When CdSe (P4₂/mnm, no. 136) (shear strain of +3.6% between the [110] and [001] directions) is calculated with HSE12, the calculated lowest direct band-gap energy E_dir is 1.907 eV, the strain energy Es is 1.575 meV/atom and the τ_shear is 0.464 GPa. Experimentally, unstrained CdSe (P63mc) has a band gap of 1.8 eV (0 K).

When Na₃InCl₆ (R3̄, no. 148) is calculated with r²SCAN, the relative permittivity εr (electronic contribution, averaged over directions) is 2.637, the long-wavelength index of refraction (isotropic average) is 1.624 and the Δn (ne − no) is 0.037.

When CdRh2In (Fm-3m) is calculated with WC, the D(E) averaged from about 0.4 eV below to about 0.4 eV above EF is 0.410 states/eV per atom.

We ran PBEsol on Sr₂CuAg (P4/mmm, no. 123) and found that its D(E) averaged from about 0.2 eV below to about 0.2 eV above EF is 0.757 states/eV per atom, its ⟨vF⟩ is 4.851 10⁵ m/s, its Hill shear modulus is 17.96 GPa, its Hill Young's modulus EH is 45.73 GPa, its elastic stiffness constant C11 is 56.01 GPa and its elastic stiffness constant C12 is 21.58 GPa.

When CsRb₂Ir₃Se₆ (Cm, no. 8) is calculated with HSE06, the calculated bandgap is 2.0 eV.

When ordered Sr₀.₅Ca₀.₅Sn₂Se₃ (C2/m, no. 12) is calculated with optB86b-vdW, the directional harmonic mean hole mass ⟨1/mh*⟩⁻¹ is 0.149 mₑ and the energy of mixing ΔE_mix (reference states: CaSn₂Se₃ and SrSn₂Se₃, both in space group Immm) is -0.686 meV/atom.

We ran r²SCAN on ScGaBi₂S₆ (Pm, no. 6) and found that its formation enthalpy is -0.9 eV atom⁻¹.

When MgSe (P42/mnm) (+1.6% biaxial strain in the (100) plane) is calculated with GAM (remark: without LO-TO splitting), the top zone-centre optical mode is 288 cm^-1.

We ran HSE06 on Ta₃Nb₄ (I4/mmm, no. 139) (-2.4% (001) biaxial strain) (remark: without LO-TO splitting) and found that its top zone-centre optical mode is 206 cm^-1.

When Kr (Pm3̄n, no. 223) (at 1.5 GPa) is calculated with LDA, the lowest q = 0 optical phonon frequency ν_opt (minus sign if imaginary) is 22.98 cm^-1.

We ran PET-OMAD-S (machine-learned potential) on Al₂Te₅ (I4/m, no. 87) and found that its average volume per atom is 30 Å³ per atom.

When MgTe (R3̄m, no. 166) is calculated with r2SCAN+D4, the average volume per atom is 33 Å³ per atom. Experimentally, MgTe (P63mc) has a volume of 32.42 Å³/atom (diffraction).